First-principles data

When the (1 0 0) surface plane of ThCr2Si2-type barium iron arsenide (t_film = 7.8 Å) is calculated with DFT-PBEsol (remark: doubtful), the E_vac − E_F is 3.10 eV. In the lab, BaFe2As2 (122-type iron arsenide, I4/mmm) shows a work function of 1.8 eV ((001) face, photoemission spectroscopy).

When the (11-20) surface plane of hexagonal PtAg (space group P-6m2, #187) (t_film = 5.6 Å) is calculated with DFT-PBE, the E_vac − E_F is 4.75 eV.

We ran DFT-PBEsol on the (1 1 0) surface plane of tetragonal Hf2VRh (space group P4/mmm, #123) (t_film = 6.8 Å) and found that its E_vac − E_F is 4.33 eV.

We ran DFT-PBEsol on the (1 1 1) surface plane of cubic W3Ni (space group Pm-3m, #221) (t_film = 4.5 Å) and found that its E_vac − E_F is 4.79 eV.